CsHg4BrCl4 [C2/m, No. 12] / r²SCAN+rVV10 / volume per atom: 29.3 Å^3/atom
Au3TaSe4 [P-43m, No. 215] / r²SCAN+rVV10 / volume per atom: 27.2 Å^3/atom
Fe2VO4 [Imma] / r2SCAN meta-GGA / volume per atom: 10.5 Å^3/atom
PbSn(BO3)2 [R-3, No. 148] / r2SCAN meta-GGA / volume per atom: 12.1 Å^3/atom
NbBS [P-6m2] / r²SCAN+rVV10 / volume per atom: 14.8 Å^3/atom
LaAuSn [P-6m2], no spin / r2SCAN meta-GGA / volume per atom: 26.4 Å^3/atom
Gd2PtBi [Pm-3m, No. 221] / r2SCAN meta-GGA / volume per atom: 25.4 Å^3/atom
Ba3MoO6 [R-3, No. 148] / HSE06 hybrid DFT / volume per atom: 16.8 Å^3/atom
FeB4 [Pnnm, No. 58] / r2SCAN meta-GGA / volume per atom: 7.1 Å^3/atom [experiment: volume 7.28 Å³/atom (diffraction)]
GdNb2B6 [P6_3/mmc, No. 194] / r2SCAN meta-GGA / volume per atom: 10.1 Å^3/atom
LiVO(AsO4) [Pnma, No. 62] / r²SCAN+U / volume per atom: 11.3 Å^3/atom [experiment: volume 11.39 Å³/atom (diffraction)]
MnInAs [P4/nmm, No. 129] / DFT (PBE) / volume per atom: 22.7 Å^3/atom
Ca2Pt2In [Immm, No. 71] / r2SCAN meta-GGA / volume per atom: 22.6 Å^3/atom
BaPb2Bi [R-3m, No. 166] / r2SCAN meta-GGA / volume per atom: 34.9 Å^3/atom
LaHfTaO6 [Cm] / DFT (PBE) / volume per atom: 15.1 Å^3/atom
Li3Sc3Nb2C4 [R-3m, No. 166] / r2SCAN meta-GGA / volume per atom: 15.7 Å^3/atom
Pb2InTaO6 [Fm-3m, No. 225] / r²SCAN+rVV10 / volume per atom: 13.7 Å^3/atom
Ta3NiSe [P4/mmm, No. 123] / r²SCAN+rVV10 / volume per atom: 17.0 Å^3/atom
CsAu3Se2 [P-3m1] / DFT (PBEsol) / volume per atom: 29.6 Å^3/atom [experiment: volume 29.64 Å³/atom (diffraction)]
B2 LaMg / r2SCAN meta-GGA / volume per atom: 31.5 Å^3/atom [experiment: volume 31.05 Å³/atom (diffraction)]
ordered ThSe1.5S0.5 [P2_1, No. 4] / r²SCAN+rVV10 / volume per atom: 28.4 Å^3/atom
Rb2CeBr4F2 [C2/m, No. 12] / r2SCAN meta-GGA / volume per atom: 33.6 Å^3/atom
ordered Cs2SbI1.5Cl4.5 [Amm2, No. 38] / HSEsol / volume per atom: 35.6 Å^3/atom
ZrNI [Amm2, No. 38] / r²SCAN+rVV10 / volume per atom: 23.1 Å^3/atom